Calculated properties

With PET-OMat-S (machine-learned potential), we obtain for Al5GaN3As3 (P3m1, trigonal) a Hill-averaged shear modulus G_H of 37.81 GPa, an E_Hill of 99.79 GPa, a second-order elastic constant C11 of 130.5 GPa, a second-order elastic constant C12 of 52.92 GPa, a second-order elastic constant C13 of 76.72 GPa and a second-order elastic constant C33 of 176.9 GPa.
With HSE, we obtain for GaZr2Sb3 (P-4m2, tetragonal) (strained +3.6% in shear between [100] and [001]) a density of electronic states g(E) within roughly 0.2 eV on either side of the Fermi level of 0.292 states/eV per atom, an energy relative to the unstrained structure of 6.328 meV atom⁻¹ and a shearing stress (τ) of 2.500 GPa.
Calculations on BaSr3Bi2In2S10 (Cm) with GGA-PBEsol yield a bulk modulus B of 46 GPa.
With HSE, we obtain for Pd4NbTa (Pmmm, orthorhombic) (remark: doubtful: it includes the strain energy of another functional's geometry) a ΔH_f of -0.56 eV per atom.
Calculations on LuF3 (Pm-3m) (started as Pm-3m) with DFT-LDA yield a direction-averaged optical dielectric constant of 2.046, a polarization-averaged long-wavelength refractive index of 1.431 and a linear birefringence (e-ray index minus o-ray index) of 0.000. Experimentally, LuF3 (Pnma) has an electronic permittivity of 2.453 (along c, 295 K, polarized infrared reflectance) and a refractive index of 1.525 (at 589 nm).
Calculations on LuNi4Sn (F-43m) with HSE12s yield a calculated bandgap energy of 0.00 eV.
With GGA-PBEsol, we obtain for WLiRbO4 (I-4, tetragonal) (ε_[001] = -1.2%, uniaxial) a calculated bandgap energy of 5.00 eV.
Calculations on AuAsS (Pnma, orthorhombic) with r²SCAN yield a density of electronic states g(E) within roughly 0.4 eV on either side of the Fermi level of 0.103 states/eV per atom.
Calculations on SrBa2SO6 (Fm-3m, cubic) (pressurized to 4.5 GPa) with sX-LDA yield a calculated minimum direct energy gap of 5.679 eV.
Calculations on TiWAl (P63/mmc) with GGA-PBEsol yield a second-order elastic constant C33 of 449.8 GPa, a second-order elastic constant C44 of 48.21 GPa, a Drude ħω_p (rms average over x, y and z) of 4.017 eV, an in-plane Drude plasma frequency of 4.325 eV, a c-axis Drude plasma frequency of 3.317 eV and a (ρλ)_avg over directions of 13.94 10⁻¹⁶ Ω m².
Calculations on Sn2V6O (P-3m1, trigonal) with GGA-PBEsol (remark: without LO-TO splitting) yield a top zone-centre optical mode of 578 cm-1.
With TASK, we obtain for AlYOSe2 (P4/nmm, tetragonal) (remark: doubtful) an average electron effective mass of 1.17 mₑ.
Calculations on RhNaK2F6 (Fm-3m, cubic) with HSE06@PBE yield a calculated minimum direct energy gap of 4.426 eV.
With evGW@r2SCAN, we obtain for Al4As3Bi (P-43m, cubic) (at the lattice parameters of Ga4As3Bi) a calculated bandgap energy of 1.28 eV.
Calculations on Co2ScYMg (I-4m2, tetragonal) with SevenNet-0 (machine-learned potential) (remark: without LO-TO splitting) yield a top zone-centre optical mode of 302 cm-1.
With GGA-PBEsol, we obtain for CuPtTiMg (F-43m, cubic) (remark: without LO-TO splitting) a top zone-centre optical mode of 309 cm-1.